Computed values

| Crystal | Space group | measured | Functional | Volume per atom [Å3/atom] |
|---|---|---|---|---|
| K4HgAs2 | No. 166 | volume 37.93 Å³/atom (diffraction) | LDA | 34.9 |